1. SrCd2PSb (space group P3m1), (11-20) surface, 4.5 Å film: vdW-DF-cx electron affinity 3.16 eV
2. ThCr2Si2-type BaCu2S2: PET-MAD-S 1.6 (machine-learned potential) V/N 19.0 A^3/atom; vs experimental value: BaCu2S2 (Pnma): volume 19.51 Å³/atom (diffraction)
3. MgSnSb2 (space group R3m), (11-20) surface, 4.6 Å film: GGA-PBEsol electron affinity 4.25 eV
4. manganese telluride (space group P63/mmc): LDA (remark: not the ground state) D(E) averaged from about 0.4 eV below to about 0.4 eV above EF 0.850 states/eV per atom, spin polarisation in the vicinity of the Fermi level -27.30 %, largest single-site spin moment (m_max) 3.989 μB; vs experimental value: ordered moment 4.62 μB (for Mn, at 2 K, by neutron diffraction, on a single crystal)